α-Li₂ZnGeS₄ by HSE -> theoretical least direct gap 3.90 eV, theoretical band gap with spin-orbit coupling 3.88 eV; vs lab value: Li2ZnGeS4 (β, monoclinic, Pc): band gap = 3.49 eV
Sr-åkermanite (Sr2MgSi2O7) (space group P-421m) by HSE -> theoretical least direct gap 6.62 eV, theoretical band gap with spin-orbit coupling 6.32 eV; vs lab value: optical gap = 7.0 eV (roughly, between 10 K and room temperature, from the excitation spectra of Eu²⁺)
Cs₂Mn(CO₃)₂ (space group R3̄m) by r2SCAN+U -> theoretical least direct gap 4.56 eV
K₂ZrI₆ (potassium zirconium iodide) (space group R3̄) by HSE -> theoretical least direct gap 2.73 eV, theoretical band gap with spin-orbit coupling 2.41 eV, theoretical least direct gap with spin-orbit coupling 2.41 eV